## BiAlO3 (R3m), +1.5% biaxial strain in the (0001) plane
PET-OMat-S (machine-learned potential) results
volume: 11.8 A^3/atom

## Zr2WAlN4 (Cm)
r2SCAN+rVV10 results
remark: doubtful: it includes the strain energy of another functional's geometry
enthalpy of formation: -1.19 eV atom⁻¹

## Sc4Fe2InAl (Pmmm), +1.2% biaxial strain in the (010) plane
GGA-PBE results
volume: 18.4 A^3/atom

## HfZrN (Cmmm), +2% uniaxial strain along [010]
vdW-DF-cx results
electronic density of states near the Fermi level (within about 0.2 eV): 0.478 states/eV per atom
strain energy Es: 5.585 meV per atom
longitudinal stress in uniaxial tension (+) or compression (−): 5.738 GPa

## PtSSe (P-1), P-1 order with 62% unlike pairs
PBE+D3(BJ) results
density ρ: 9.106 g/cc
avg. NN distance rNN: 2.437 Å
lattice constant a: 6.018 Å
b: 6.032 Å
c-axis length: 7.349 Å

## FeCoNi6 (R-3m)
GGA-PBEsol results
volume: 10.6 A^3/atom

## MnFeCoNi (Amm2)
GGA-PBE results
total magnetic moment per atom: 2.13 Bohr magnetons per atom
experiment: MnFeCoNi (fcc, Fm-3m): saturation moment per atom 0.19 μB (as-cast, not at 0 K)

## Ge2MoCrTe6, two-dimensional (2D) nanosheet, +1% uniaxial strain in its plane, at right angles to a shortest lattice vector
rVV10 results
maximum spin magnetic moment on a single atom: 3.148 μB

## NbZrTi2Si4 (Pmmm), +2.4% uniaxial strain along [001], other dimensions held
GGA-PBE results
electronic density of states near the Fermi level (within about 0.2 eV): 0.535 states/eV per atom

## CdO (F-43m)
SevenNet-0 (machine-learned potential) results
volume: 17.1 A^3/atom
experiment: CdO (Fm-3m): volume 12.94 Å³/atom (diffraction)

## In5AlP5As (P3m1), +2.4% uniaxial strain along [1-100], other dimensions held
r²SCAN results
me*: 0.08 m0

## Na6SbBi (P-6m2), +1% uniaxial strain along [1-100], other dimensions held
LDA results
remark: doubtful: the gap is so narrow that the bands may be crossed or inverted
computed smallest valence-to-conduction band gap at the same k-point: 0.117 eV

## Ti2N2O (Cmcm), at 4 GPa
AM05 results
computed bandgap: 0.00 eV

## Ti2CN (R-3m), +2% biaxial strain in the (0001) plane
GFN1-xTB (tight binding) results
strain energy Es: 10.68 meV per atom
average in-plane stress (tensile positive): 8.469 GPa

## TiSi2O6 (C2), -0.8% uniaxial strain along [010]
rigid-ion Morse (force field) results
strain energy Es: 0.160 meV per atom
longitudinal stress in uniaxial tension (+) or compression (−): -0.458 GPa

## EuFe2PAs (I4mm), -2.4% uniaxial strain along [100], other dimensions held
r2SCAN+rVV10 results
maximum spin magnetic moment on a single atom: 6.435 μB